| Crystal | Symmetry | Method | Result | experiment |
|---|---|---|---|---|
| zavaritskite (BiOF) | P4/nmm | HSE06 | calculated band gap 4.55 eV | band gap = 3.4 eV |
| Ba2CdTe3 | Pnma | r2SCAN+rVV10 | density 5.70 g/cm³; energy above competing phases -7 meV/atom; cohesive energy 3.80 eV/atom | - |
| LiMgAgIn | F-43m, #216 | r²SCAN | density 5.77 g/cm³; energy above competing phases 6 meV/atom; cohesive energy 2.42 eV/atom; states at Fermi level 0.22 per eV per atom | - |
| TaSCl2 | C2/m, #12 | HSE06 | calculated least direct gap 0.53 eV | - |
| TiH2 | P-62m, #189 | r²SCAN | volume 6.9 Å³/atom | TiH2 (Fm-3m): volume = 7.42 Å³/atom (diffraction) |
| RbYBeS3 | Cmcm, #63 | r2SCAN+rVV10 | calculated band gap 2.94 eV | - |
| MnRhIrSi | R-3m, #166 | PBE | largest atomic moment 3.59 μB; magnetisation 1.03 T; size of the spin polarisation at Fermi level 5 %; lead of parallel spins over the best other order 12 meV per magnetic atom | - |
| Y2OsSi2 | C2/m, #12 | r²SCAN | net magnetic moment 0.04 μB/atom | - |